According to r2SCAN, Ir₃PtCoNi (space group Pm) (superlattice period 1 + 1) has a calculated energy gap of 0.00 eV.
At the B1WC level, SrO (space group P6₃/mmc) shows a calculated energy gap of 4.33 eV. Experimentally, SrO (Fm-3m) has a band gap of 5.7 eV.
At the PBEsol level, CuAgIn₂Te₄ (space group Pm) (superlattice period 1 + 1) shows an enthalpy of formation of -0.17 eV per atom.
At the HSE06 level, Au₃CuIn (space group P3m1) shows a calculated energy gap of 0.00 eV.
According to PBEsol, L11 PtAg (space group R-3m) has a DOS within ~0.4 eV of EF of 0.443 states/eV per atom.
At the OFR2 level, MgCdZn₂Se₄ (space group Pmm2) shows a hole effective mass (harmonic mean over directions) of 0.341 m₀.
According to r2SCAN, Ta3Nb3Zn2 (space group R-3) (2 + 2 superlattice) has a calculated energy gap of 0.00 eV.
At the HSE06 level, Sc₂SeSF₂ (space group P2₁/m) (superlattice period 2 + 2) shows a mass per unit volume of 4.591 g/cm^3, an average nearest-neighbor distance ⟨dNN⟩ of 2.413 Å, an a-axis length of 6.712 Å, a unit-cell parameter b of 3.579 Å, a c lattice constant of 7.196 Å and a lattice angle β of the conventional cell of 90.07 deg.
According to r2SCAN, eta-AuSn₄ (space group Ccce) has an enthalpy of formation of 0.03 eV per atom. Experiment gives AuSn4 (Aea2) a formation enthalpy of -39.5 kJ/mol (by solution calorimetry).
According to r2SCAN, Ti₂Ni₂SiGe (space group P2₁/m) (superlattice period 2 + 2) has a mean bond length at the Si site for 9-fold coordination of 2.474 Å and a mean bond length at the Ge site for 9-fold coordination of 2.516 Å.
According to PBEsol+DMFT, CoIr₂Si₂ (space group P-3m1) has a largest lasting magnetic moment of any d shell in the paramagnetic regime of 0.095 Bohr magnetons, a maximum instantaneous local moment of a d shell of 1.333 Bohr magnetons and a quasiparticle mass enhancement of 1.140.
According to r2SCAN, TaTiRu₂ (space group Pmma) (superlattice period 1 + 1) has an enthalpy of formation of -0.29 eV per atom.
According to evGW@r2SCAN, ordered PbSe₀.₅S₀.₅ (space group R-3m) (superlattice period 1 + 1) has a calculated energy gap of 0.87 eV. Measurements on PbSe0.5S0.5 (alloy, Fm-3m) find a band gap of 0.33 eV (300 K).
According to HSE06, CuIrAl₄ (space group P4/mmm) (superlattice period 1 + 1) has an enthalpy of formation of -0.50 eV per atom.
According to PET-OMat-S (machine-learned potential), TaNbMn₂Ni₄ (space group P4/mmm) (superlattice period 1 + 1) has a compression modulus of 121 GPa.
At the WC level, HfTaCr₄ (space group F-43m) (remark: doubtful: it includes the strain energy of another functional's geometry) shows an enthalpy of formation of -0.12 eV per atom.
According to r2SCAN+rVV10, TiNi₂Pt₂ (space group P2/c) (superlattice period 2 + 2) (remark: doubtful: it includes the strain energy of another functional's geometry) has an enthalpy of formation of -0.22 eV per atom.
According to rev-vdW-DF2, a sheet of NbSeTe (two layers, parallel, Se over Nb) (remark: doubtful) has an E_vac − EF of 5.26 eV.
At the PET-OMat-S (machine-learned potential) level, B2 VRu shows an enthalpy of formation of -0.22 eV per atom.
According to r2SCAN, GdYAl₄ (space group F-43m) (superlattice period 1 + 1) has a DOS within ~0.4 eV of EF of 0.441 states/eV per atom, a degree of spin polarisation around EF of -11.89 % and a largest single-site spin moment (m_max) of 6.990 Bohr magnetons.
At the PBEsol level, BaSb2 (space group P21/m) shows a DOS within ~0.4 eV of EF of 0.291 states/eV per atom.
At the PBEsol level, Sc₂C (space group Fd-3m) shows a cell volume per atom of 17.2 A^3/atom.
At the LDA level, SrCaIr2O6 (space group C2/m) (2 + 2 superlattice) shows a calculated energy gap of 0.00 eV.
At the PBEsol+DMFT level, MgZrNi₄ (space group F-43m) shows a largest lasting magnetic moment of any d shell in the paramagnetic regime of 0.075 Bohr magnetons, a maximum instantaneous local moment of a d shell of 1.002 Bohr magnetons and a quasiparticle mass enhancement of 1.353.
At the WC level, TiW (space group Pm-3m) shows a cell volume per atom of 15.7 A^3/atom.
At the HSE06 level, NiPtO4 (space group P-3m1) (3 + 3 superlattice) shows a calculated energy gap of 1.25 eV.
According to PBEsol, HfZrTi2Ge2 (space group P4mm) (1 + 1 superlattice) has a DOS within ~0.4 eV of EF of 0.791 states/eV per atom.
According to HSEsol, a freestanding sheet of CoSe (double layer, interlayer rotation 180°, Se at the Co top site) has a DOS within ~0.2 eV of EF of 0.508 states/eV per atom.
At the HSE06 level, BaEuZn4Si3Ge (space group Amm2) (1 + 1 superlattice) (remark: doubtful) shows a DOS within ~0.4 eV of EF of 0.157 states/eV per atom.
According to LDA, CoNiFeCu (space group Pmn2₁) (superlattice period 2 + 2) has a DOS within ~0.4 eV of EF of 0.999 states/eV per atom, a degree of spin polarisation around EF of -47.12 % and a largest single-site spin moment (m_max) of 2.438 Bohr magnetons.
According to MS-B86bl, AlInSe2 (space group Pmmn) (2 + 2 superlattice) has an enthalpy of formation of -0.52 eV per atom.
According to MACE-MPA-0 (machine-learned potential), BaSrCaMg (space group Pmm2) (superlattice period 3 + 3) has an enthalpy of formation of -0.01 eV per atom.